Calculated properties

A W atom occupying a Ti lattice site (W_Ti) in TiTa3C4 (Pm-3m, No. 221) (x_W = 12.5%) was studied in GGA-PBE, where its cell length a equals 4.448 Å, its mean distance between the dopant and its 6 nearest neighbours equals 2.237 Å and its relative change in mean atomic volume equals 0.056 %.
In the lab, MoTe2 (P63/mmc) shows a = 3.52, c = 13.97 Å (hexagonal). Within rVV10, 2H-molybdenum(IV) telluride (P6_3/mmc, No. 194) is found to have a cell length a of 3.598 Å and a c lattice constant of 14.24 Å.
A S atom occupying a Br lattice site (S_Br) in PbFCl-type SrFBr (1 in every 8 substituted) was studied in r²SCAN, where its cell length a equals 4.203 Å, its c lattice constant equals 7.452 Å, its mean distance between the dopant and its 9 nearest neighbours equals 3.207 Å and its relative change in mean atomic volume equals -0.116 %.
Within r²SCAN, an In atom occupying a Lu lattice site (In_Lu) in Al3LuO6 (R3, No. 146) (1 in every 4 substituted) is found to have a cell length a of 4.985 Å, a c lattice constant of 13.24 Å, a mean distance between the dopant and its 6 nearest neighbours of 2.191 Å and a relative change in mean atomic volume of -0.176 %.
In experiments on HgGa2Se4 (defect chalcopyrite, I-4), the density is 6.18 g/cm³. Within r²SCAN, HgGa2Se4 (mercury selenogallate) (C2, No. 5) is found to have a cell length a of 8.222 Å, a unit cell dimension b of 10.84 Å, a c lattice constant of 5.814 Å, a ρ_calc of 5.944 g/cm^3, a nearest-neighbor distance averaged over all atoms of 2.460 Å and an average distance d_avg from Ga to the 4 nearest atoms of 2.425 Å.
Measurements on LaPt5 (P6/mmm) find a = 5.39, c = 4.38 Å (quoted from Pearson's handbooks). Within r²SCAN, LaPt5 (P6/mmm) is found to have a cell length a of 5.421 Å and a c lattice constant of 4.407 Å.
A W atom occupying a vanadium lattice site (W_V) (next to 6 N) in VRuCN (P3m1, No. 156) (1 in every 8 substituted) was studied in r²SCAN, where its cell length a equals 2.829 Å, its c lattice constant equals 10.87 Å, its mean distance between the dopant and its 6 nearest neighbours equals 2.084 Å and its relative change in mean atomic volume equals 1.238 %.
Within r²SCAN, a Ti atom occupying a Zr lattice site (Ti_Zr) in cubic Laves phase Mo2Zr (1 in every 8 substituted) is found to have a cell length a of 7.574 Å, a mean distance between the dopant and its 16 nearest neighbours of 3.159 Å and a relative change in mean atomic volume of -0.973 %.